{"compound": "Be2Zn3STe4", "space_group": "R3m", "method": "r2SCAN meta-GGA", "volumetric mass density [g/cc]": 5.110, "average nearest-neighbor distance [Å]": 2.444, "lattice parameter a [Å]": 4.115, "c lattice constant [Å]": 50.31, "average nearest-neighbor distance at the 4-coordinate Be site [Å]": 2.420}
{"compound": "RbScO2", "space_group": "R-3m", "method": "GGA-PBEsol", "volumetric mass density [g/cc]": 4.672, "average nearest-neighbor distance [Å]": 2.321, "lattice parameter a [Å]": 3.240, "c lattice constant [Å]": 19.05, "average nearest-neighbor distance at the 6-coordinate Sc site [Å]": 2.156, "measured": "a = 3.25, c = 19.2 Å (α, α-NaFeO2 type, powder)"}
{"compound": "MoV", "space_group": "Pm-3m", "method": "r2SCAN meta-GGA", "volumetric mass density [g/cc]": 8.538, "average nearest-neighbor distance [Å]": 2.647, "lattice parameter a [Å]": 3.057, "average nearest-neighbor distance at the 8-coordinate V site [Å]": 2.647}
{"compound": "Ru7Cu", "space_group": "Fm-3m", "method": "r2SCAN meta-GGA", "volumetric mass density [g/cc]": 11.96, "average nearest-neighbor distance [Å]": 2.665, "lattice parameter a [Å]": 7.537, "average nearest-neighbor distance at the 12-coordinate Ru site [Å]": 2.665}
{"compound": "BaLa2Cu", "space_group": "P4mm", "method": "r2SCAN meta-GGA", "volumetric mass density [g/cc]": 5.742, "average nearest-neighbor distance [Å]": 3.317, "lattice parameter a [Å]": 3.813, "c lattice constant [Å]": 9.520, "average nearest-neighbor distance at the 13-coordinate Cu site [Å]": 3.488}
{"compound": "FeCo3", "space_group": "R-3m", "method": "r2SCAN meta-GGA", "volumetric mass density [g/cc]": 8.702, "average nearest-neighbor distance [Å]": 2.481, "lattice parameter a [Å]": 2.500, "c lattice constant [Å]": 24.61, "average nearest-neighbor distance at the 12-coordinate Fe site [Å]": 2.520}
{"compound": "NbRu7", "space_group": "P-6m2", "method": "r2SCAN meta-GGA", "volumetric mass density [g/cc]": 11.85, "average nearest-neighbor distance [Å]": 2.643, "lattice parameter a [Å]": 2.725, "c lattice constant [Å]": 17.45, "average nearest-neighbor distance at the 12-coordinate Nb site [Å]": 2.788}
{"compound": "Sc5CuS8", "space_group": "F-43m", "method": "r2SCAN meta-GGA", "volumetric mass density [g/cc]": 3.060, "average nearest-neighbor distance [Å]": 2.441, "lattice parameter a [Å]": 10.57, "average nearest-neighbor distance at the 4-coordinate Cu site [Å]": 2.354}
{"compound": "SrPd2Si2", "space_group": "I4/mmm", "method": "r2SCAN meta-GGA", "volumetric mass density [g/cc]": 6.395, "average nearest-neighbor distance [Å]": 2.643, "lattice parameter a [Å]": 4.308, "c lattice constant [Å]": 9.979, "average nearest-neighbor distance at the 4-coordinate Pd site [Å]": 2.479, "measured": "a = 4.31 Å"}
{"compound": "Ga3InNAs3", "space_group": "Amm2", "method": "r2SCAN meta-GGA", "volumetric mass density [g/cc]": 5.562, "average nearest-neighbor distance [Å]": 2.286, "lattice parameter a [Å]": 3.894, "unit-cell edge length b [Å]": 7.822, "c lattice constant [Å]": 11.03, "average nearest-neighbor distance at the 4-coordinate In site [Å]": 2.510}
{"compound": "Li3YAs2", "space_group": "P-3m1", "method": "GGA-PBEsol", "volumetric mass density [g/cc]": 4.236, "average nearest-neighbor distance [Å]": 2.601, "lattice parameter a [Å]": 4.190, "c lattice constant [Å]": 6.694, "average nearest-neighbor distance at the 6-coordinate Y site [Å]": 2.943}
{"compound": "Ga5AlN4Sb2", "space_group": "Pmm2", "method": "r2SCAN meta-GGA", "volumetric mass density [g/cc]": 6.032, "average nearest-neighbor distance [Å]": 2.080, "lattice parameter a [Å]": 3.221, "unit-cell edge length b [Å]": 11.68, "c lattice constant [Å]": 4.939, "average nearest-neighbor distance at the 4-coordinate N site [Å]": 2.020}